First-principles data

| Crystal | Symmetry | Case | Theory | Remark | Result | lab value |
|---|---|---|---|---|---|---|
| orthorhombic Mg$_2$CdZn$_3$O$_6$ (magnesium cadmium zinc oxide) | Pmmm, No. 47 | (001) plane strained biaxially by -1.6% | PET-OMat-S (machine-learned potential) | - | volume 10 Å³ per atom | - |
| trigonal ZrNb$_2$V$_3$N$_6$ (zirconium niobium vanadium nitride) | P3m1, No. 156 | - | GGA-PBE | - | volume 10 Å³ per atom | - |
| 3R-WS2 | R3m | +2% biaxial strain in the (10-10) plane | optB88-vdW | without LO-TO splitting | top optical phonon 420 cm⁻¹ | unstrained WS2 (P63/mmc): highest zone-centre phonon = 438.3 cm⁻¹ (powder, 300 K, infrared reflectance) |
| YCI | - | nanosheet, strained -1.2% along both in-plane axes | GGA-PBE | - | mean distance to the nearest neighbour 2.254 Å; height between the outermost atoms 7.021 Å; shortest distance from C to its first shell of neighbours 1.327 Å; longest distance from C to its first shell of neighbours 1.327 Å | - |